Relaxed structures from a DFT study of Bi on Nb's site in Nb2O5 (C2/c)

They can include metastable forms and reference structures, such as a clean host or a free molecule. Learned potentials proposed many of the starting structures, and made any amorphous part.

A periodic cell (BiNb19O50, charge +1, net moment 1 μB), relaxed in HSE06 with forces of up to 0.10 eV/Å left:
70
Lattice="6.3972 -7.3394 0.0298 -7.8231 -2.4465 5.3619 -4.9713 -7.3394 -5.4214" pbc="T T T"
O -5.667 -7.124 -4.265
Nb -0.87 -13.472 -4.089
Bi -3.747 -6.403 -4.095
Nb -3.516 -11.005 -4.045
O -1.818 -15.014 -3.352
O -1.694 -10.121 -3.396
O 2.942 -11.814 -2.884
O -4.201 -9.498 -2.84
O -0.827 -7.484 -2.689
O -0.65 -12.535 -2.594
O -7.148 -10.017 -2.619
O -3.128 -11.899 -2.01
O 3.168 -9.381 -1.962
O -3.272 -7.033 -1.899
O 0.476 -10.469 -1.483
O -6.07 -12.716 -1.393
Nb -1.482 -10.988 -1.445
Nb -7.849 -8.503 -1.398
O -6.041 -7.894 -1.366
Nb 2.114 -6.065 -1.377
O 0.3 -5.455 -1.371
Nb -4.333 -13.489 -1.275
Nb -4.283 -8.587 -1.293
Nb -1.477 -6.115 -1.285
Nb 2.241 -10.842 -1.111
O -8.828 -11.933 -0.756
O -2.385 -9.473 -0.704
O 3.864 -7.002 -0.719
O -2.426 -14.347 -0.629
O -2.424 -4.577 -0.567
O -4.976 -14.927 -0.349
O -4.909 -5.218 -0.205
O -4.925 -10.071 -0.125
O 1.414 -7.608 -0.135
O 1.449 -2.764 -0.14
O -7.83 -14.438 0.1
O -1.377 -11.892 0.147
O -7.829 -9.543 0.057
O -1.473 -2.224 0.113
O -1.428 -7.098 0.176
O -10.272 -10.299 0.506
O -3.924 -12.522 0.632
O -3.97 -2.782 0.618
O -3.943 -7.714 0.687
O 2.406 -5.232 0.671
Nb -8.474 -5.938 1.242
O -6.73 -11.707 1.327
Nb -8.525 -11.026 1.258
O -6.782 -6.784 1.321
Nb -4.948 -6.162 1.306
Nb -4.965 -11.047 1.387
O -0.364 -9.266 1.374
Nb -2.161 -8.636 1.361
Nb 1.363 -8.468 1.419
O -0.323 -4.354 1.419
Nb -2.096 -3.744 1.379
O -3.167 -10.117 2.035
O -3.163 -5.244 1.997
O -9.904 -7.331 2.242
O -5.705 -9.509 2.506
O 0.718 -7 2.521
O -5.638 -4.664 2.487
O -2.162 -7.62 2.825
O -8.533 -5.043 2.771
O -4.673 -2.122 3.34
O -4.678 -7.021 3.354
Nb -2.856 -6.112 4.026
Nb -5.634 -3.662 3.974
Nb -2.839 -10.917 4.102
O -1.02 -10.327 4.08

A periodic cell (BiNb19O50, charge +2), relaxed in DD-RSH-CAM with forces of up to 0.17 eV/Å left:
70
Lattice="6.3972 -7.3394 0.0298 -7.8231 -2.4465 5.3619 -4.9713 -7.3394 -5.4214" pbc="T T T"
Nb -0.842 -13.481 -4.078
O -5.514 -6.931 -4.085
Bi -3.633 -6.352 -4.06
Nb -3.514 -11.026 -4.043
O -1.787 -15.007 -3.35
O -1.714 -10.105 -3.375
O 2.922 -11.866 -2.92
O -4.223 -9.541 -2.818
O -0.834 -7.461 -2.715
O -0.743 -12.497 -2.612
O -7.17 -10.028 -2.637
O -3.32 -7.012 -2.091
O -3.178 -11.928 -1.976
O 3.163 -9.428 -1.978
Nb -1.475 -10.963 -1.463
O 0.461 -10.491 -1.47
O -6.058 -12.796 -1.372
Nb -7.87 -8.532 -1.408
O -6.064 -7.951 -1.365
Nb -4.3 -13.469 -1.256
Nb -4.305 -8.604 -1.319
Nb -1.43 -6.092 -1.324
Nb 2.16 -6.086 -1.347
O 0.333 -5.484 -1.348
Nb 2.235 -10.843 -1.084
O -8.842 -11.929 -0.722
O -2.414 -9.473 -0.732
O 3.915 -7.023 -0.682
O -2.433 -14.362 -0.61
O -2.423 -4.575 -0.599
O -4.977 -14.955 -0.242
O -4.896 -5.208 -0.195
O -4.93 -10.062 -0.122
O 1.444 -7.588 -0.085
O 1.468 -2.762 -0.109
O -7.872 -9.561 0.043
O -7.862 -14.443 0.072
O -1.389 -11.867 0.133
O -1.479 -7.114 0.092
O -1.483 -2.212 0.11
O -10.323 -10.257 0.543
O -3.928 -12.515 0.635
O -3.948 -7.693 0.631
O -3.983 -2.776 0.608
O 2.432 -5.231 0.689
Nb -8.444 -5.91 1.192
O -6.737 -11.658 1.346
Nb -8.513 -11.031 1.256
Nb -2.182 -8.614 1.336
O -6.759 -6.742 1.302
Nb -4.929 -6.151 1.304
Nb -4.948 -11.03 1.378
O -0.379 -9.205 1.355
Nb 1.359 -8.467 1.442
O -0.328 -4.342 1.407
Nb -2.091 -3.738 1.365
O -3.173 -10.107 2.017
O -3.166 -5.225 1.995
O -9.906 -7.376 2.209
O -5.635 -4.669 2.515
O -5.665 -9.531 2.553
O 0.738 -7.039 2.593
O -8.555 -5.074 2.745
O -2.19 -7.597 2.781
O -4.671 -7.036 3.349
O -4.681 -2.141 3.335
Nb -2.872 -6.119 4.024
Nb -5.643 -3.681 3.985
Nb -2.843 -10.964 4.067
O -7.436 -3.044 4.056

A periodic cell (BiNb19O50, charge +1, net moment 1 μB), relaxed in DD-RSH-CAM with forces of up to 0.17 eV/Å left:
70
Lattice="6.3972 -7.3394 0.0298 -7.8231 -2.4465 5.3619 -4.9713 -7.3394 -5.4214" pbc="T T T"
O 0.738 -14.417 -4.226
Nb -0.881 -13.469 -4.096
Bi -3.735 -6.401 -4.091
Nb -3.513 -11 -4.034
O -1.691 -10.106 -3.388
O -1.818 -15.004 -3.347
O 2.958 -11.828 -2.87
O -4.189 -9.507 -2.819
O -0.844 -7.475 -2.713
O -0.678 -12.522 -2.618
O -7.168 -10.01 -2.645
O -3.127 -11.899 -2.014
O 3.169 -9.393 -1.971
O -3.275 -7.044 -1.901
Nb -1.488 -10.991 -1.454
O 0.482 -10.504 -1.48
O -6.071 -12.758 -1.388
Nb -7.854 -8.513 -1.408
O -6.045 -7.934 -1.368
Nb 2.122 -6.076 -1.367
O 0.304 -5.499 -1.369
Nb -4.33 -13.498 -1.264
Nb -4.279 -8.593 -1.287
Nb -1.48 -6.122 -1.296
Nb 2.245 -10.849 -1.111
O -8.827 -11.943 -0.752
O -2.385 -9.485 -0.702
O 3.868 -7.014 -0.712
O -2.42 -14.357 -0.625
O -2.42 -4.584 -0.563
O -4.957 -14.923 -0.323
O -4.892 -5.209 -0.181
O -4.909 -10.06 -0.103
O 1.429 -7.596 -0.105
O 1.466 -2.757 -0.115
O -7.846 -9.552 0.034
O -7.854 -14.444 0.077
O -1.393 -11.897 0.128
O -1.483 -2.221 0.096
O -1.446 -7.106 0.152
O -10.27 -10.292 0.496
O -3.928 -12.517 0.629
O -3.969 -2.774 0.6
O -3.945 -7.704 0.68
O 2.406 -5.222 0.671
Nb -8.529 -11.019 1.249
Nb -8.475 -5.928 1.229
O -6.729 -11.664 1.327
O -6.777 -6.742 1.317
Nb -4.941 -6.153 1.315
Nb -4.958 -11.04 1.393
O -0.37 -9.223 1.376
Nb -2.17 -8.624 1.354
Nb 1.366 -8.465 1.43
O -0.325 -4.319 1.421
Nb -2.099 -3.737 1.367
O -3.165 -10.105 2.037
O -3.159 -5.232 2.002
O -9.897 -7.33 2.254
O -5.688 -9.519 2.529
O 0.733 -7.011 2.548
O -5.623 -4.673 2.511
O -8.545 -5.036 2.747
O -2.179 -7.611 2.805
O -4.683 -7.034 3.35
O -4.679 -2.134 3.332
Nb -2.865 -6.119 4.019
Nb -5.632 -3.669 3.984
Nb -2.844 -10.927 4.089
O -7.42 -3.024 4.055

A periodic cell (BiNb19O50), relaxed in DD-RSH-CAM with forces of up to 0.18 eV/Å left:
70
Lattice="6.3972 -7.3394 0.0298 -7.8231 -2.4465 5.3619 -4.9713 -7.3394 -5.4214" pbc="T T T"
Nb -0.738 -13.49 -4.065
O -5.402 -6.834 -4.073
Nb -3.523 -11.057 -4.041
Bi -3.5 -6.126 -3.955
O -1.739 -15.008 -3.384
O -1.735 -10.111 -3.382
O 2.127 -11.9 -2.791
O -4.218 -9.533 -2.809
O -0.755 -12.478 -2.603
O -7.155 -10.037 -2.643
O -0.782 -7.573 -2.616
O -3.234 -11.918 -2.015
O 3.158 -9.448 -1.994
O -3.267 -6.993 -2.042
O -6.06 -12.784 -1.405
Nb -1.475 -10.995 -1.396
Nb -7.853 -8.543 -1.4
O -6.042 -7.952 -1.36
Nb -1.398 -6.06 -1.353
Nb -4.282 -13.485 -1.33
Nb 2.14 -10.938 -1.286
O 0.342 -10.372 -1.333
Nb -4.261 -8.575 -1.33
Nb 2.193 -6.09 -1.328
O 0.382 -5.472 -1.328
O -2.419 -14.36 -0.683
O -8.833 -11.918 -0.72
O -2.449 -9.461 -0.698
O 3.953 -7.014 -0.67
O -2.439 -4.568 -0.705
O -4.966 -14.927 -0.276
O -4.921 -10.055 -0.116
O 1.479 -7.606 -0.107
O -4.919 -5.14 -0.125
O 1.478 -2.729 -0.085
O -7.858 -14.426 0.063
O -1.476 -11.962 0.101
O -7.869 -9.54 0.063
O -1.475 -7.085 0.081
O -1.473 -2.193 0.086
O -10.326 -10.189 0.595
O -3.958 -12.564 0.676
O -3.949 -7.661 0.654
O 2.443 -5.226 0.689
O -3.952 -2.768 0.652
O -6.748 -11.639 1.329
Nb -8.557 -11.041 1.296
Nb -2.16 -8.598 1.32
O -6.739 -6.737 1.314
Nb -8.519 -6.104 1.27
Nb -4.933 -6.135 1.34
O -0.361 -4.299 1.342
Nb -2.159 -3.697 1.322
Nb -4.949 -11.053 1.356
O -0.358 -9.184 1.35
Nb 1.44 -8.562 1.379
O -3.155 -10.107 2.003
O -9.509 -7.643 1.995
O -3.158 -5.213 1.995
O -5.634 -9.533 2.573
O 0.772 -7.062 2.562
O -5.627 -4.657 2.582
O -8.573 -5.131 2.748
O -2.186 -7.588 2.772
O -4.655 -7.024 3.352
O -4.663 -2.133 3.354
Nb -2.861 -10.98 4.022
Nb -2.859 -6.087 4.022
Nb -5.657 -3.647 4.042
O -7.457 -3.049 4.016

A periodic cell (BiNb19O50, charge -1, net moment 1 μB), relaxed in DD-RSH-CAM with forces of up to 0.19 eV/Å left:
70
Lattice="6.3972 -7.3394 0.0298 -7.8231 -2.4465 5.3619 -4.9713 -7.3394 -5.4214" pbc="T T T"
Nb -0.772 -13.484 -4.068
O -5.524 -6.919 -4.097
Nb -3.528 -11.044 -4.039
Bi -3.552 -6.151 -4.016
O -1.768 -15.012 -3.368
O -1.722 -10.119 -3.399
O 2.086 -11.839 -2.785
O -4.197 -9.509 -2.817
O -0.747 -12.478 -2.59
O -7.149 -10.029 -2.637
O -0.795 -7.58 -2.625
O -3.22 -11.887 -2.031
O 3.168 -9.434 -1.988
O -3.248 -7.023 -1.904
Nb -4.294 -13.477 -1.352
O -6.063 -12.745 -1.427
Nb -1.472 -11.004 -1.392
Nb -7.843 -8.53 -1.396
Nb 2.129 -10.93 -1.282
O 0.335 -10.345 -1.312
Nb -4.245 -8.567 -1.315
O -6.038 -7.944 -1.348
Nb -1.428 -6.072 -1.341
Nb 2.174 -6.09 -1.337
O 0.37 -5.491 -1.323
O -8.809 -11.946 -0.758
O -2.419 -14.354 -0.679
O -2.439 -9.46 -0.678
O 3.934 -7.012 -0.682
O -2.442 -4.564 -0.691
O -4.983 -14.909 -0.392
O -4.909 -10.061 -0.104
O 1.479 -7.623 -0.122
O -4.916 -5.14 -0.123
O 1.475 -2.745 -0.105
O -7.85 -14.434 0.07
O -1.462 -11.955 0.104
O -7.847 -9.537 0.058
O -1.451 -7.08 0.115
O -1.476 -2.196 0.084
O -10.247 -10.283 0.524
O -3.957 -12.575 0.674
O -3.948 -7.672 0.686
O 2.413 -5.222 0.674
O -3.946 -2.759 0.685
O -6.734 -11.651 1.309
Nb -8.558 -11.049 1.287
Nb -2.153 -8.603 1.32
O -6.736 -6.739 1.317
Nb -8.53 -6.112 1.292
Nb -4.94 -6.139 1.343
O -0.363 -4.285 1.346
Nb -2.166 -3.695 1.331
Nb -4.95 -11.062 1.364
O -0.355 -9.193 1.373
Nb 1.441 -8.553 1.384
O -3.151 -10.104 2.012
O -9.451 -7.604 2.044
O -3.146 -5.22 1.991
O 0.775 -7.02 2.516
O -5.648 -9.535 2.562
O -5.611 -4.669 2.571
O -8.561 -5.097 2.75
O -2.177 -7.594 2.779
O -4.657 -7.031 3.352
O -4.664 -2.129 3.358
Nb -2.859 -10.97 4.029
Nb -2.844 -6.101 4.016
Nb -5.647 -3.65 4.039
O -7.444 -3.042 4.03

A periodic cell (BiNb19O50, charge -2), relaxed in DD-RSH-CAM with forces of up to 0.23 eV/Å left:
70
Lattice="6.3972 -7.3394 0.0298 -7.8231 -2.4465 5.3619 -4.9713 -7.3394 -5.4214" pbc="T T T"
O 0.747 -14.335 -4.118
Nb -0.798 -13.464 -4.074
Bi -3.616 -6.174 -4.052
Nb -3.527 -11.02 -4.033
O -1.802 -15.001 -3.35
O -1.698 -10.116 -3.414
O 2.065 -11.768 -2.782
O -4.167 -9.47 -2.822
O -0.721 -12.476 -2.569
O -7.138 -10.007 -2.635
O -0.8 -7.577 -2.626
O -3.197 -11.845 -2.049
O 3.177 -9.405 -1.984
O -3.222 -7.036 -1.785
Nb -4.304 -13.475 -1.357
O -6.061 -12.695 -1.441
Nb -1.466 -11.014 -1.389
Nb -7.828 -8.508 -1.395
Nb 2.122 -10.907 -1.278
O 0.333 -10.311 -1.295
Nb -4.228 -8.557 -1.287
O -6.023 -7.922 -1.344
Nb -1.455 -6.076 -1.325
Nb 2.159 -6.075 -1.349
O 0.363 -5.496 -1.317
O -8.784 -11.961 -0.801
O -2.414 -14.339 -0.672
O -2.422 -9.451 -0.652
O 3.912 -6.999 -0.702
O -2.439 -4.552 -0.676
O -4.993 -14.873 -0.462
O -4.893 -10.055 -0.094
O 1.479 -7.627 -0.134
O -4.908 -5.13 -0.122
O 1.478 -2.737 -0.112
O -7.844 -14.426 0.078
O -1.443 -11.942 0.11
O -7.813 -9.52 0.053
O -1.478 -2.192 0.077
O -1.417 -7.064 0.154
O -10.167 -10.328 0.466
O -3.946 -12.567 0.679
O -3.946 -7.672 0.719
O 2.386 -5.207 0.658
O -3.937 -2.74 0.712
O -6.716 -11.651 1.289
Nb -8.556 -11.041 1.281
Nb -2.136 -8.6 1.319
O -6.731 -6.73 1.32
Nb -8.541 -6.11 1.317
Nb -4.944 -6.132 1.347
Nb -2.17 -3.681 1.336
Nb -4.948 -11.06 1.378
O -0.346 -9.194 1.404
Nb 1.449 -8.527 1.389
O -0.359 -4.256 1.352
O -3.14 -10.091 2.024
O -3.13 -5.215 1.986
O -9.407 -7.568 2.089
O -5.66 -9.524 2.547
O 0.775 -6.975 2.48
O -5.594 -4.663 2.56
O -2.171 -7.59 2.787
O -8.55 -5.059 2.756
O -4.662 -7.024 3.35
O -4.655 -2.114 3.366
Nb -2.848 -10.943 4.04
Nb -2.816 -6.101 4.009
Nb -5.625 -3.643 4.041
O -7.426 -3.022 4.051

A periodic cell (BiNb19O50, charge +1, net moment 1 μB), relaxed in DD-RSH-CAM with forces of up to 0.20 eV/Å left:
70
Lattice="6.3972 -7.3394 0.0298 -7.8231 -2.4465 5.3619 -4.9713 -7.3394 -5.4214" pbc="T T T"
Nb -0.75 -13.479 -4.061
Nb -3.514 -11.014 -4.077
O -5.406 -6.841 -4.058
Bi -3.511 -6.196 -3.844
O -1.74 -14.992 -3.375
O -1.728 -10.094 -3.382
O 2.126 -11.9 -2.808
O -4.211 -9.504 -2.817
O -0.763 -12.461 -2.6
O -7.167 -10.031 -2.626
O -0.79 -7.564 -2.61
O -3.237 -11.857 -2.062
O 3.169 -9.458 -1.994
O -3.264 -7.011 -1.955
Nb -4.19 -13.348 -1.409
O -6.019 -12.851 -1.352
Nb -1.411 -10.95 -1.394
Nb -7.855 -8.553 -1.412
Nb 2.178 -10.951 -1.275
O 0.376 -10.351 -1.312
Nb -4.277 -8.613 -1.295
O -6.058 -7.949 -1.348
Nb -1.366 -6.064 -1.323
Nb 2.206 -6.092 -1.329
O 0.398 -5.46 -1.321
O -2.547 -14.39 -0.684
O -8.829 -11.913 -0.721
O -2.442 -9.462 -0.696
O 3.957 -7.01 -0.663
O -2.432 -4.564 -0.695
O -5.029 -15.045 -0.346
O -4.928 -10.085 -0.119
O 1.484 -7.588 -0.098
O -4.907 -5.149 -0.132
O 1.474 -2.706 -0.124
O -7.833 -14.432 0.07
O -1.503 -11.985 0.06
O -7.872 -9.533 0.061
O -1.458 -7.082 0.108
O -1.467 -2.192 0.088
O -10.337 -10.163 0.594
O -3.987 -12.595 0.653
O -3.951 -7.673 0.67
O 2.455 -5.197 0.69
O -3.947 -2.761 0.652
O -6.75 -11.638 1.341
Nb -8.544 -11.027 1.293
O -0.354 -9.185 1.349
Nb -2.161 -8.598 1.335
O -6.752 -6.734 1.294
Nb -8.539 -6.112 1.264
Nb -4.937 -6.141 1.337
Nb -2.153 -3.695 1.328
Nb -4.947 -11.068 1.372
Nb 1.437 -8.567 1.373
O -0.35 -4.279 1.358
O -3.161 -10.118 1.997
O -9.537 -7.661 2.004
O -3.141 -5.211 1.994
O -5.631 -9.537 2.573
O 0.778 -7.035 2.565
O -5.624 -4.651 2.556
O -8.581 -5.14 2.735
O -2.185 -7.593 2.786
O -4.676 -2.121 3.343
O -4.644 -7.014 3.359
Nb -2.858 -10.977 4.026
O -1.061 -10.388 4.023
Nb -2.861 -6.095 4.028
Nb -5.66 -3.641 4.013
